Calculated properties

With r2SCAN+U, we obtain for monoclinic BaMn2Fe4O11 (Cc) a volume of 10.9 Å³ per atom.
With OFR2, we obtain for orthorhombic MnNi5 (Cmmm) a volume of 10.8 Å³ per atom.
Calculations on rhombohedral GeAs2S6 (R3) with r2SCAN+rVV10 yield a volume of 22.7 Å³ per atom.
With r²SCAN, we obtain for cubic NaSr4B3N6 (Im-3m) a volume of 15.3 Å³ per atom. In the lab, it shows a volume of 15.48 Å³/atom (diffraction).
Calculations on Hf2Se (P63/mmc) with r²SCAN yield a volume of 20.9 Å³ per atom.
Calculations on ScZr2Bi (I-4) with r²SCAN yield a volume of 24.4 Å³ per atom.
Calculations on Na3Sr2Cl7 (Cm) (no spin) with r2SCAN+rVV10 yield a volume of 24.4 Å³ per atom.
With r2SCAN+rVV10, we obtain for Sr3Pd3Sn (Cmcm) a volume of 25.9 Å³ per atom.
Calculations on Ca6Au (P21/m) with r²SCAN yield a volume of 37.8 Å³ per atom.
With r²SCAN, we obtain for orthorhombic GdB (Cmcm) a volume of 19.1 Å³ per atom.
With r2SCAN+D4, we obtain for Bi4TeS2 (R-3m) a volume of 30.6 Å³ per atom.
Calculations on tetragonal Pr5Bi4Te (I4/m) with rev-vdW-DF2 yield a volume of 34.1 Å³ per atom.
With r2SCAN+U, we obtain for triclinic MgNi9O10 (P-1) a volume of 9.2 Å³ per atom.
Calculations on orthorhombic Li8Pr7Ge10 (Cmmm) with r2SCAN+rVV10 yield a volume of 20.7 Å³ per atom. In experiments on it, the volume is 20.47 Å³/atom (200 K, diffraction).
With HSEsol, we obtain for LiGaSn2Se6 (Cc) a volume of 29.1 Å³ per atom.
With HSE06+D3, we obtain for chalcopyrite BeSiSb2 a volume of 23.2 Å³ per atom.
Calculations on tetragonal NiCu2Zn (P4/mmm) with r²SCAN yield a volume of 11.5 Å³ per atom. As measured, it has a volume of 12.01 Å³/atom (diffraction).
With r²SCAN, we obtain for hexagonal Sc5Ge3 (P63/mcm) a volume of 20.1 Å³ per atom.
With r²SCAN, we obtain for hexagonal Lu3AlN2 (P63/mmc) a volume of 16.6 Å³ per atom.
With r²SCAN, we obtain for tetragonal GdBi (P4/mmm) a volume of 29.5 Å³ per atom.
Calculations on In3Te2S2 (C2/m) with r²SCAN yield a volume of 26.8 Å³ per atom.
With r2SCAN+rVV10, we obtain for monoclinic BiGaSe3 (P21/m) a volume of 29.0 Å³ per atom.
Calculations on orthorhombic ordered Cd0.2Zn0.8Te0.8S0.2 (Imm2) with r2SCAN+rVV10 yield a volume of 27.4 Å³ per atom.
With r2SCAN+rVV10, we obtain for chalcopyrite CdSiAs2 a volume of 23.6 Å³ per atom.
Calculations on triclinic Ag5Au4Sn (P-1) with r²SCAN yield a volume of 17.9 Å³ per atom.
Calculations on tetragonal Ti3Te2 (I4/mmm) with r2SCAN+rVV10 yield a volume of 22.1 Å³ per atom.
With r²SCAN, we obtain for monoclinic ScGaO3 (C2/m) a volume of 11.8 Å³ per atom.
With r²SCAN, we obtain for orthorhombic LaAu3Si2 (Cmcm) a volume of 19.3 Å³ per atom.
With r²SCAN, we obtain for cubic CaSc3AsSe3 (Pm-3m) a volume of 21.5 Å³ per atom.
Calculations on rhombohedral Pt3S2 (R32) with r²SCAN yield a volume of 17.1 Å³ per atom.
Calculations on orthorhombic RbGe3As3 (Pnma) with r2SCAN+rVV10 yield a volume of 26.1 Å³ per atom.
Calculations on monoclinic Sr6Y2Al4O15 (C2) with r2SCANh yield a volume of 14.3 Å³ per atom.